Simulation summary

Within PET-MAD-S 1.6 (machine-learned potential), a nanosheet of WNbS₂Se₂ (strained +1.6% along both in-plane axes) is found to have a strain-induced change in total energy of 6.250 meV/atom and an average in-plane stress (tensile positive) of 1.913 N/m.
Within r2SCANh, sodium nickel dioxide (P1̄, #2) (constrained to the NaMnO₂ lattice) is found to have a theoretical electronic band gap of 1.71 eV.
Fe₂Sr₂O₅ (P4/mmm, #123) was studied in PBE, where its heat of formation equals -2.03 eV per atom. In experiments on Fe2Sr2O5 (Ima2), the formation enthalpy is -509.6 kcal/mol (298 K).
MoAsF (R3m, #160) ([11̄00] axis strained uniaxially by +0.75%) was studied in LDA, where its volume per atom equals 15.4 Å³/atom.
Within r2SCAN, Zr₂SrBaO₆ (P4/mmm, #123) (+3.6% equibiaxial strain in (001)) is found to have a volume per atom of 15.4 Å³/atom.
NiPt₂Co (P3m1, #156) (-3% equibiaxial strain in (0001)) was studied in PET-OMat-S (machine-learned potential), where its strain-induced change in total energy equals 35.25 meV/atom and its half-trace of the in-plane stress tensor (compression negative) equals -15.04 GPa.
BST 50/50 (I4mm, #107) (under +3.6% shear between [100] and [001]) was studied in PET-OMat-S (machine-learned potential) (remark: doubtful: the cells may differ in a second way, such as a distortion that only some of them made, so their differences needn't come from the stated change), where its strain-induced change in total energy equals 2.956 meV/atom and its shearing stress equals 2.852 GPa.
hexagonal tungsten silicide (P6₂22, #180) was studied in PBEsol, where its volume per atom equals 13.3 Å³/atom. In the lab, WSi2 (I4/mmm) shows a volume of 13.48 Å³/atom (diffraction).
Within PBE, SnCdW₆Se₆ (P6̄, #174) is found to have a heat of formation of -0.13 eV per atom.
Within PBEsol, Mg₄STe₃ (P4̄m2, #115) (+1.5% equibiaxial strain in (001)) is found to have a strain-induced change in total energy of 1.151 meV/atom and a half-trace of the in-plane stress tensor (compression negative) of 0.426 GPa.
Within PBEsol, Au2In6Sn (P-3m1) (+1.2% biaxial strain in the (0001) plane) is found to have a volume per atom of 25.7 Å³/atom.
Within r2SCAN+rVV10, SnGe₃Te₄ (C2/m, #12) (remark: doubtful: it includes the strain energy of another functional's geometry) is found to have a heat of formation of -0.08 eV per atom.
IrCoTi (Imma, #74) was studied in PBEsol, where its volume per atom equals 13.6 Å³/atom.
Within PBEsol, Li2PbGeS4 (I-4) is found to have an effective mass of electrons of 0.91 m_e.
In₂AsSb (P4̄m2, #115) was studied in PBE, where its heat of formation equals 0.04 eV per atom.
α-stannous sulfide (Pnma, #62) was studied in r2SCAN+rVV10, where its volume per atom equals 24.6 Å³/atom. When it is measured, the volume is 24.31 Å³/atom (diffraction).
Au2Pb (Fd-3m) (-1.6% biaxial strain in the (001) plane) was studied in PBEsol (remark: doubtful: the k-mesh, or the interpolation on it, may be too coarse; without LO-TO splitting), where its top zone-centre optical mode equals 193 cm^-1.
Nb3SeI7 (P63mc) (at 2 GPa) was studied in optB88-vdW, where its theoretical min. direct gap equals 0.540 eV.
HfMn6Ge6 (P6/mmm) was studied in PBEsol, where its density of electronic states g(E) within roughly 0.4 eV on either side of the Fermi level equals 0.590 states/eV per atom, its spin polarisation near the Fermi level equals 7.70 % and its maximum spin magnetic moment on a single atom equals 1.954 μB.
lithium indate (I4₁/amd, #141) (external pressure of 5 GPa) was studied in rSCAN, where its theoretical min. direct gap equals 3.442 eV.
AgCuN₂O₄ (Cm, #8) was studied in WC, where its theoretical min. direct gap equals 1.603 eV.
InGaP₂ (P3m1, #156) was studied in r2SCAN, where its lowest zone-centre optic mode frequency (negative when imaginary) equals 47.98 cm^-1.
Within SevenNet-0 (machine-learned potential), TaNbCN (R3m) (+2.25% shear strain between [1-100] and [0001]) is found to have a strain-induced change in total energy of 1.791 meV/atom and a shearing stress of 2.401 GPa.
fcc titanium (-3% equibiaxial strain in (110)) was studied in PET-OMat-S (machine-learned potential), where its strain-induced change in total energy equals 16.88 meV/atom and its half-trace of the in-plane stress tensor (compression negative) equals -5.478 GPa.